According to rev-vdW-DF2, LuHCl$_{2}$ (P6$_{3}$/mmc) has a volume per atom of 18.4 Å^3/atom.
At the DFT (r2SCAN) level, Zr$_{2}$Cr$_{3}$Si$_{3}$H (P4/nmm) shows a volume per atom of 14.2 Å^3/atom.
At the DFT (r2SCAN) level, ScAu8 (I4/mmm) shows a volume per atom of 17.8 Å^3/atom.
At the r²SCAN+rVV10 level, beta-cobalt dihydroxide shows a volume per atom of 7.8 Å^3/atom.
According to DFT (r2SCAN), La$_{2}$CuGaO$_{6}$ (P2$_{1}$/c) has a volume per atom of 11.8 Å^3/atom.
In experiments on RbLaSe2 (R-3m), the volume is 33.60 Å³/atom (153 K, diffraction). According to HSEsol, RbLaSe$_{2}$ (R-3m) has a volume per atom of 33.1 Å^3/atom.
According to r²SCAN+D4, NOI (C2/m) has a volume per atom of 23.9 Å^3/atom.
According to r²SCAN+U, AlCrO$_{4}$ (Cmcm) has a volume per atom of 10.7 Å^3/atom.
According to DFT (r2SCAN), LaMnCuSi2 (I-4m2) has a volume per atom of 17.9 Å^3/atom.
At the DFT (r2SCAN) level, SrHgSiS4 (I-4) shows a volume per atom of 24.1 Å^3/atom.
In the lab, RbSb (P212121) shows a volume of 42.17 Å³/atom (diffraction). At the HSEsol level, RbSb (P2$_{1}$2$_{1}$2$_{1}$) shows a volume per atom of 41.7 Å^3/atom.
At the DFT (r2SCAN) level, CoBrCl (Cc) shows a volume per atom of 28.0 Å^3/atom.
According to r²SCAN+rVV10, cubic TiSnO$_{3}$ has a volume per atom of 11.9 Å^3/atom.
In experiments on Ba(BF4)2 (C2/m), the volume is 12.61 Å³/atom (200 K, diffraction). At the DFT-PBE level, Ba(BF4)2 (C2/m) shows a volume per atom of 13.5 Å^3/atom.
According to DFT-PBE, Cs$_{5}$GdS$_{4}$ (I222) has a volume per atom of 45.9 Å^3/atom.
Experimentally, GdPt (Pnma) has a volume of 22.25 Å³/atom (diffraction). According to DFT-PBE, GdPt (Fm-3m) has a volume per atom of 24.6 Å^3/atom.
According to DFT (r2SCAN), Zr$_{3}$NbO$_{8}$ (I-42m) has a volume per atom of 11.2 Å^3/atom.
At the r²SCAN+rVV10 level, tungsten(IV) oxydichloride (C2/m) shows a volume per atom of 18.9 Å^3/atom.
At the r²SCAN+rVV10 level, PbSnMo2S6 (P1) shows a volume per atom of 21.3 Å^3/atom.
At the DFT (r2SCAN) level, BaHg$_{2}$In (Fm-3m) shows a volume per atom of 29.4 Å^3/atom.
At the r²SCAN+rVV10 level, lithium metastannate (C2/m) shows a volume per atom of 9.8 Å^3/atom.
At the DFT (r2SCAN) level, ZrSnO$_{4}$ (P2/c) shows a volume per atom of 12.2 Å^3/atom.
At the r²SCAN+rVV10 level, K2Mg2W2O9 (P321) shows a volume per atom of 13.3 Å^3/atom.
At the DFT-PBE level, AuCu3-type YSn$_{3}$ (Pm-3m) shows a volume per atom of 26.4 Å^3/atom.
At the r²SCAN+rVV10 level, LiYbSb (Pnma) shows a volume per atom of 23.2 Å^3/atom.
At the r²SCAN+U level, Li$_{2}$CoSnO$_{4}$ (I-4m2) shows a volume per atom of 9.7 Å^3/atom.
According to optB86b-vdW, SnGeS2 (Pm) has a volume per atom of 22.3 Å^3/atom.
Measurements on BaCuSi2O6 (I41/acd) find a volume of 14.07 Å³/atom (293 K, diffraction). At the DFT (r2SCAN) level, BaCuSi2O6 (I4/m) shows a volume per atom of 13.9 Å^3/atom.
According to rev-vdW-DF2, indium oxide iodide (Pmmn) has a volume per atom of 24.5 Å^3/atom.
According to DFT-PBE, SnF$_{3}$ (R-3) has a volume per atom of 20.4 Å^3/atom.
At the DFT (r2SCAN) level, TaVGe (P4/nmm) shows a volume per atom of 15.2 Å^3/atom.
At the DFT (r2SCAN) level, MnInAs (P4/nmm) shows a volume per atom of 23.7 Å^3/atom.